* BaAgZn₆ intermetallic [P4/mmm]: HISS+SOC volume 21.3 Å³ per atom
* C54-titanium disilicide, under uniaxial strain of +2.4% in the [100] direction: r²SCAN volume 14.2 Å³ per atom [experiment: unstrained TiSi2 (Fddd): volume 14.14 Å³/atom (diffraction)]
* LaMg₂Ag₄ intermetallic [I4/mmm]: LDA volume 19.4 Å³ per atom
* Sn2ZrS4Te2 [P3m1]: r2SCAN+rVV10 volume 25.8 Å³ per atom
* ordered Ga₀.₇₅Al₀.₂₅N [Amm2], under uniaxial strain of +3% in the [001] direction: GGA-PBEsol volume 11.3 Å³ per atom
* TeS2 [C2]: r2SCAN+D4 volume 27.5 Å³ per atom
* ScPS₂ [C2/c]: r²SCAN volume 19.9 Å³ per atom
* MgZnInSn intermetallic [P3m1]: r²SCAN volume 24.1 Å³ per atom
* Hf₂SiS₆ [P3̄1m]: rev-vdW-DF2 volume 21.3 Å³ per atom
* AuPO₄ (gold(III) phosphate) [I4̄]: GGA-PBEsol volume 12.5 Å³ per atom
* lithium silver oxide LiAgO₂ [Pmna]: MACE-MPA-0 (machine-learned potential) volume 12.3 Å³ per atom
* LuRu intermetallic [Pm3̄m]: r²SCAN volume 18.2 Å³ per atom [experiment: volume 18.45 Å³/atom (diffraction)]